First-principles data

With r2SCAN+D3(BJ), we obtain for monoclinic Ga1 La2 Sb1 Te6 (Cm) (remark: doubtful: the gap is so narrow that the bands may be inverted) a directional harmonic mean hole mass ⟨1/m<sub>h</sub>*⟩⁻¹ of 0.610 mₑ. With r²SCAN, we obtain for monoclinic La2 Se4 Sn1 (C2/m) (on the lattice of Y2SnSe4) (remark: without LO-TO splitting) a maximum zone-center phonon frequency (no LO-TO splitting) of 202 1/cm. In experiments on O4 V1 Y1 (zircon, I41/amd), the band gap is 3.8 eV (single crystal, optical absorption and reflectance). With HSE, we obtain for orthorhombic O4 V1 Y1 (Cmcm) a theoretical minimum direct energy gap of 4.843 eV. With WC, we obtain for rhombohedral Ba2 Bi1 In1 O6 (R-3) an effective mass of electrons of 0.73 mₑ. Calculations on BaSrCdTeO6 (Cm) (on the lattice of BaSrZnTeO6) with RS-DDH yield a theoretical band gap of 4.42 eV. Calculations on monoclinic In1 P1 Y2 (C2/m) with r²SCAN yield an average DOS within approximately ±0.4 eV of the Fermi level of 0.447 states/eV per atom. With GGA-PBEsol, we obtain for Ga2AlNP2 (Imm2) an effective mass of electrons of 0.11 mₑ. Calculations on tetragonal Au2 Cu1 Y1 (P4/mmm) with PET-OMAD-S (machine-learned potential) (remark: without LO-TO splitting) yield a maximum zone-center phonon frequency (no LO-TO splitting) of 176 1/cm. Calculations on monoclinic Br1 Cl1 H2 Pb2 Se2 (Cm) with SCAN (remark: doubtful: it includes the strain energy of another functional's geometry) yield an enthalpy of mixing ΔH<sub>mix</sub> from the C2/m end members HPbSeBr and HPbSeCl of 0.189 meV/atom. With PET-MAD-S 1.6 (machine-learned potential), we obtain for tetragonal As1 Ba1 Ca2 P1 (P4mm) a ΔE<sub>f</sub> of -1.23 eV/atom. With HSE, we obtain for tetragonal As2 B3 Sb1 (I-4m2) (+6.75% shear strain between [001] and [110]) a theoretical band gap of 0.91 eV. Calculations on orthorhombic Be1 Cd1 Se1 Te1 (Pmm2) (+1.5% uniaxial strain along [001], other dimensions held) with r²SCAN yield a mean distance to the closest neighbouring atom of 2.459 angstrom, a shortest Te–neighbor distance in the first coordination shell of 2.479 angstrom and a maximum first-shell bond length around tellurium of 2.479 angstrom. Calculations on monoclinic Cu2 In2 S1 Te3 (C2) with PET-OMAD-S (machine-learned potential) yield an atomic volume of 27.2 Å^3/atom. Calculations on In2Ga2Al3N7 (R3m) with PBE0-1/3+SOC yield a theoretical band gap of 3.03 eV. With TASK, we obtain for orthorhombic Ge1 O4 Ti1 (C222<sub>1</sub>) a theoretical minimum direct energy gap of 5.545 eV. With LDA (VWN), we obtain for Ru4Zn2SnGe (P4/mmm) an average DOS within approximately ±0.2 eV of the Fermi level of 1.024 states/eV per atom. Calculations on tetragonal Cu1 In4 Ni1 (P4/mmm) with r²SCAN yield a lowest ω<sub>opt</sub>(Γ) (< 0 if imaginary) of 73.22 1/cm. With PET-OMAD-S (machine-learned potential), we obtain for orthorhombic S2 Se1 Y2 (Immm) (+2.25% shear strain between [010] and [100]) a ΔE vs. the undeformed cell of 1.061 meV/atom and a shear stress τ of 0.565 GPa. With r2SCAN+D3(BJ), we obtain for rhombohedral S1 Sn1 Te1 (R-3m) (on the lattice of TiSTe) a lowest ω<sub>opt</sub>(Γ) (< 0 if imaginary) of 34.15 1/cm. Calculations on monoclinic Al2 Ga2 In1 Sb5 (Cm) with r²SCAN yield a mean bond length between the Sb site and its 4 nearest neighbours of 2.701 angstrom. With BLYP, we obtain for hexagonal Al1 Ge1 La1 (P6/mmm) (on the lattice of LaGaGe) an average DOS within approximately ±0.2 eV of the Fermi level of 0.316 states/eV per atom. Calculations on monoclinic Co1 Nb1 (P2/m) with HSE yield a theoretical band gap of 0.00 eV. With CHGNet 0.3.0 (machine-learned potential), we obtain for triclinic Al1 Ca1 Ga3 O7 (P1) (+2% uniaxial strain along [010], other dimensions held) a lowest ω<sub>opt</sub>(Γ) (< 0 if imaginary) of 77.96 1/cm. With DD-r2SCANH, we obtain for trigonal Ba1 Nb2 O8 Ti1 (P-3m1) (-3% uniaxial strain along [11-20]) a theoretical minimum direct energy gap of 5.633 eV. With r²SCAN, we obtain for hexagonal Ga1 N2 Si1 Ti4 (P-6m2) an atomic volume of 12.6 Å^3/atom. Calculations on Cu5In (P-6m2) with optB86b-vdW yield an atomic volume of 13.8 Å^3/atom. With MACE-MPA-0 (machine-learned potential), we obtain for cubic Mn1 Pb1 Pd2 (Fm-3m) a ΔE<sub>f</sub> of -0.18 eV/atom. With CAM-B3LYP, we obtain for MnBeZn2O4 (I-42m) (-1.6% uniaxial strain along [110]) a maximum local spin moment of 4.245 μB, a ΔE vs. the undeformed cell of 1.450 meV/atom and a uniaxial stress σ (positive in tension) of -2.722 GPa. Calculations on NaTlCu2Te2 (P-3m1) with GGA-PBEsol yield an elastic stiffness constant C<sub>13</sub> of 18.68 GPa, an elastic stiffness constant C<sub>33</sub> of 33.92 GPa, an elastic stiffness constant C<sub>44</sub> of 13.52 GPa, a VRH Poisson's ratio of 0.298, a polycrystalline longitudinal sound velocity of 3.050 km/s and a polycrystalline transverse sound velocity of 1.636 km/s. With GGA-PBEsol, we obtain for Sr6SnGeO2 (Fm-3m) an arithmetic mean of the Voigt and Reuss shear moduli of 39.82 GPa, a modulus of elasticity (Hill average) of 94.26 GPa, a largest normal-mode wavenumber at the simulation cell's Brillouin-zone center of 341.9 1/cm, a VRH Poisson's ratio of 0.184, a polycrystalline longitudinal sound velocity of 4.621 km/s and a polycrystalline transverse sound velocity of 2.877 km/s. Calculations on rhombohedral B1 In1 N1 P1 (R3m) with PET-OMAD-S (machine-learned potential) (remark: without LO-TO splitting) yield a maximum zone-center phonon frequency (no LO-TO splitting) of 923 1/cm. Calculations on monoclinic Ga1 In1 O8 V2 (C2/m) with PBEsol+U (remark: doubtful) yield a directional harmonic mean hole mass ⟨1/m<sub>h</sub>*⟩⁻¹ of 1.878 mₑ.